Calculated properties

| Compound | Space group | System | Method | Remark | Result | experiment |
|---|---|---|---|---|---|---|
| cubic perovskite CsMgF<sub>3</sub> | - | - | PET-OMAD-S (machine-learned potential) | - | V/N 14.5 Å3/atom | - |
| tetragonal WSi<sub>2</sub> | No. 139 | -1.5% biaxial strain parallel to (001) | PET-OMat-S (machine-learned potential) | without LO-TO splitting | top zone-centre optical mode 430 cm⁻¹ | WSi2 (I4/mmm): highest zone-centre phonon 450 cm⁻¹ (film, Raman scattering) |
| Pb<sub>3</sub>CdTe<sub>4</sub> | No. 166 | - | DFT-PBE | doubtful: the gap is so narrow that the bands may be inverted | conduction-band effective mass 0.13 m_0 | - |
| SnHgSe<sub>2</sub> | No. 166 | - | DFT-r2SCAN | - | V/N 25.2 Å3/atom | - |
| CuAu-ordered Ga<sub>2</sub>PAs | - | - | PET-OMAD-S+D3(BJ) (machine-learned potential) | - | shear modulus (VRH average) 39.76 GPa; Hill-averaged Young's modulus 101.5 GPa; elastic constant C<sub>11</sub> 137.7 GPa; elastic constant C<sub>12</sub> 30.05 GPa; elastic constant C<sub>13</sub> 57.98 GPa; elastic constant C<sub>33</sub> 111.3 GPa | - |
| ZrV5CN5 | P3m1 | - | PET-MAD-S 1.6 (machine-learned potential) | - | lowest zone-centre optic mode frequency (negative when imaginary) 93.40 cm⁻¹ | - |
| anatase-type ZrO<sub>2</sub> | - | +2% biaxial strain parallel to (001) | BLYP | - | V/N 15.2 Å3/atom | unstrained ZrO2 (P21/c): volume 11.74 Å³/atom (diffraction) |
| Cd<sub>2</sub>TeSe | No. 115 | -4.5% biaxial (001) strain at constant perpendicular cell length | DFT-PBE | without LO-TO splitting | top zone-centre optical mode 185 cm⁻¹ | - |